crystal; space group; system; functional; remark; result; observed
Zn3S2Se; No. 21; +1.2% uniaxial strain along [010]; PBE; -; "ΔE vs. the undeformed cell 0.546 meV/atom; uniaxial tensile stress (negative in compression) 1.108 GPa"; -
manganese selenide; No. 194; -; rSCAN; -; maximum site-projected spin moment 4.084 Bohr magnetons; -
cubic perovskite SZO; -; at 5 GPa; r2SCAN; -; V/N 13.9 Å³ per atom; SrZrO3 (Pnma) at ambient pressure: volume 13.79 Å³/atom (diffraction)
WMoSe4; -; sheet; Stillinger-Weber (force field); without LO-TO splitting; highest optical phonon frequency at Γ 392 cm⁻¹; -
Li4ReO4; No. 87; -; CHGNet 0.3.0 (machine-learned potential); doubtful: it relaxed to a cell whose proportions differ from the given one's by over 8%; bulk modulus B_0 124 GPa; -
BST50; No. 225; +1% uniaxial strain along [110]; r2SCAN; -; "ΔE vs. the undeformed cell 1.056 meV/atom; uniaxial tensile stress (negative in compression) 2.945 GPa"; -
B2 TiZn; No. 221; -; PBEsol; -; bulk modulus B_0 127 GPa; -
MgHgSe2; No. 115; -; PBE; -; "elastic modulus C33 51.68 GPa; elastic modulus C44 21.25 GPa; Poisson's ratio from the Hill-averaged bulk and shear moduli 0.347; longitudinal acoustic velocity (polycrystalline average) 3.385 km s⁻¹; aggregate shear-wave velocity V_S 1.637 km s⁻¹; θ_D from elastic constants 178.7 K"; -
Bi2Te3; R-3m; -; MACE-MPA-0+D3(BJ) (machine-learned potential); without LO-TO splitting; highest optical phonon frequency at Γ 156 cm⁻¹; highest zone-centre phonon 134 cm⁻¹ (single crystal, 298 K, A1g Raman mode, bulk, Raman spectroscopy)
4H-GeC; P63mc; started as P63mc (form 1); revPBE; doubtful: it includes the strain energy of another functional's geometry; energy relative to the R-3m phase -74.45 meV/atom; -
IrBiS; Pmn21; -; LDA; -; formation energy from the elements -0.31 eV atom⁻¹; -
cubic zincblende aluminum nitride; -; on the lattice of GaN; rev-vdW-DF2; -; calculated E_gap 3.27 eV; unstrained AlN (zincblende, F-43m): band gap 5.4 eV (0 K)
tetrataenite (NiFe); -; +3% biaxial strain in the (110) plane; PBEsol; -; "unit-cell parameter a 2.456 Å; lattice parameter c 3.640 Å; theoretical density 8.684 g/cm3; mean distance to the closest neighbouring atom 2.456 Å; d_min(Ni–first shell) 2.456 Å; distance from nickel to the furthest atom in its first coordination sphere 2.558 Å"; unstrained NiFe (tetrataenite, P4/mmm): a = 2.533, c = 3.582 Å (X-ray diffraction), density 8.275 g/cm³ (calculated from cell)
silver ferrite; No. 63; +3% uniaxial strain along [100]; HSE03; -; maximum site-projected spin moment 4.063 Bohr magnetons; -
zinc metagermanate ilmenite; -; at 4.5 GPa; PET-OMAD-S (machine-learned potential); -; V/N 9.7 Å³ per atom; -
zircon-type lutetium phosphate; -; at 5 GPa; PET-OMAD-S (machine-learned potential); -; V/N 11.1 Å³ per atom; LuPO4 (I41/amd) at ambient pressure: volume 11.44 Å³/atom (298 K, diffraction)
ZrSeTe; No. 6; -; PBE+D3(BJ); -; formation energy from the elements -1.10 eV atom⁻¹; -
Ca3Ag3PAs2; No. 174; -; PET-OMat-S (machine-learned potential); -; "elastic modulus C44 39.51 GPa; Poisson's ratio from the Hill-averaged bulk and shear moduli 0.245; longitudinal acoustic velocity (polycrystalline average) 4.529 km s⁻¹; aggregate shear-wave velocity V_S 2.632 km s⁻¹; θ_D from elastic constants 313.6 K"; -
Ga3As2Sb; No. 156; -; PBE+D3(BJ); -; V/N 25.0 Å³ per atom; -
Al3NiN; No. 221; -; LDA; -; density of states within about 0.2 eV of the Fermi energy 0.264 states/eV per atom; -
Sr2CaMoO6; Fm-3m; -; PBEsol; doubtful; orientationally averaged effective hole mass (harmonic average) 1.602 m_e; -
Ga8As7P; P3m1; -0.8% biaxial strain in the (0001) plane; PBEsol; -; lowest zone-center optical phonon frequency (negative if imaginary) 30.28 cm⁻¹; -
TiMoN2; No. 164; at 7.5 GPa; PBEsol; -; "unit-cell parameter a 2.810 Å; lattice parameter c 5.501 Å; theoretical density 7.583 g/cm3; mean distance to the closest neighbouring atom 2.113 Å; ⟨d⟩ from the Ti site to its 6 NNs 2.098 Å"; -
Eu2Cu12P7; No. 147; -; PBE+U; -; magnetization M 0.65 μB per atom; -